First-principles data

Calculations on trigonal Ce₂HfO₆ [#164] with DFT-LDA yield an average volume per atom of 12 Å3/atom.
Calculations on tetragonal Rb₂CdGeSe₄ [#82] with PET-OMAD-S (machine-learned potential) yield an average volume per atom of 31 Å3/atom.
Calculations on monoclinic AsS₂ [#12] (uniaxial strain ∥ [010]: -1%) with HSE06+D3 yield an average volume per atom of 23 Å3/atom.
Calculations on rhombohedral Al₇As₄Sb₃ [#146] (uniaxial strain ∥ [0001]: +0.8%) with r2SCAN meta-GGA yield an average volume per atom of 26 Å3/atom.
Calculations on RuIr8 [I4/mmm] (+3% uniaxial strain along [100]) with r2SCAN meta-GGA yield an average volume per atom of 14 Å3/atom.
Experimentally, unstrained C9H5N (P-1) has a volume of 11.57 Å³/atom (173 K, diffraction). Calculations on triclinic C₉H₅N [#2] (-1.5% isotropic strain within the (010) plane) with r²SCAN+rVV10 yield an average volume per atom of 10 Å3/atom.
Calculations on triclinic Sb₉Se₄S₂ [#2] with DFT (PBEsol) yield an average volume per atom of 27 Å3/atom.
Calculations on Rb2KNF6 [Fm-3m] with r²SCAN+rVV10 yield an average volume per atom of 15 Å3/atom.